Hf₂Ge (I4/mcm) / DFT-PBEsol / c33: 279.8 GPa / c44: 119.0 GPa / Voigt-Reuss-Hill Poisson ratio ν_VRH: 0.218 / polycrystalline P-wave velocity: 4.684 km/s / shear sound speed (polycrystalline): 2.814 km/s / θD^el: 348.9 K
AlBN₂ (R3m) / DFT-PBEsol / c33: 673.0 GPa / c44: 120.5 GPa / Voigt-Reuss-Hill Poisson ratio ν_VRH: 0.264 / hardness (Vickers, empirical estimate): 21.34 GPa / polycrystalline P-wave velocity: 11.51 km/s / shear sound speed (polycrystalline): 6.515 km/s
SnNaN (P6₃mc) / DFT-PBEsol / c33: 89.08 GPa / c44: 15.39 GPa / Voigt-Reuss-Hill Poisson ratio ν_VRH: 0.253 / polycrystalline P-wave velocity: 4.561 km/s / shear sound speed (polycrystalline): 2.623 km/s / θD^el: 335.2 K
ordered In₀.₅Ga₀.₅N (P3m1), -3% (0001) biaxial strain / DFT-PBEsol / c33: 369.6 GPa / c44: 53.96 GPa / strain energy: 25.28 meV atom⁻¹ / mean biaxial stress (tension positive): -10.04 GPa / Voigt-Reuss-Hill Poisson ratio ν_VRH: 0.327 / polycrystalline P-wave velocity: 6.364 km/s
CaCSe3 (R-3c) / DFT-PBEsol / c33: 29.53 GPa / c44: 13.49 GPa / Voigt-Reuss-Hill Poisson ratio ν_VRH: 0.367 / polycrystalline P-wave velocity: 3.496 km/s / shear sound speed (polycrystalline): 1.604 km/s / θD^el: 182.2 K
NbTiC₂ (I4₁/amd) / DFT (r2SCAN) / c33: 610.4 GPa / c44: 199.8 GPa / Voigt-Reuss-Hill Poisson ratio ν_VRH: 0.198 / polycrystalline P-wave velocity: 9.550 km/s / shear sound speed (polycrystalline): 5.859 km/s / θD^el: 873.5 K
Pb₂AgLa (P4/nmm) / DFT-PBEsol / c33: 79.59 GPa / c44: 23.34 GPa / Voigt-Reuss-Hill Poisson ratio ν_VRH: 0.309 / polycrystalline P-wave velocity: 3.018 km/s / shear sound speed (polycrystalline): 1.588 km/s / θD^el: 176.9 K
Nb₂W₃ (R3̄m) / DFT-PBEsol / c33: 366.8 GPa / c44: 116.0 GPa / isotropically averaged Drude plasma energy: 6.986 eV / basal-plane Drude plasma energy ħω_p: 7.040 eV / Drude ħω_p (c-axis component): 6.877 eV / mean ρ0 × λ over crystal directions: 8.276 10⁻¹⁶ Ω m²
GaSrGeH (P3m1), +1% (0001) biaxial strain / DFT-PBEsol / c33: 62.82 GPa / c44: 41.59 GPa / strain energy: 1.643 meV atom⁻¹ / mean biaxial stress (tension positive): 1.494 GPa / Voigt-Reuss-Hill Poisson ratio ν_VRH: 0.169 / polycrystalline P-wave velocity: 4.508 km/s
matlockite-type BaFCl (P4/nmm), under 6 GPa pressure / DFT-PBEsol / c33: 102.2 GPa / c44: 23.31 GPa / Voigt-Reuss-Hill Poisson ratio ν_VRH: 0.350 / polycrystalline P-wave velocity: 4.617 km/s / shear sound speed (polycrystalline): 2.218 km/s / θD^el: 270.8 K [experiment: BaFCl (P4/nmm) at ambient pressure: C33 65.6 GPa (sound velocities), C44 20.4 GPa (sound velocities)]
ZrRuPtSi2 (I-4m2) / DFT (r2SCAN) / c33: 367.9 GPa / c44: 82.82 GPa / isotropically averaged Drude plasma energy: 4.960 eV / basal-plane Drude plasma energy ħω_p: 4.328 eV / Drude ħω_p (c-axis component): 6.028 eV / mean ρ0 × λ over crystal directions: 13.40 10⁻¹⁶ Ω m²
GaSrSiH (P3m1), +1.2% (0001) biaxial strain / DFT-PBEsol / c33: 61.99 GPa / c44: 43.89 GPa / strain energy: 2.691 meV atom⁻¹ / mean biaxial stress (tension positive): 2.047 GPa / Voigt-Reuss-Hill Poisson ratio ν_VRH: 0.165 / polycrystalline P-wave velocity: 5.086 km/s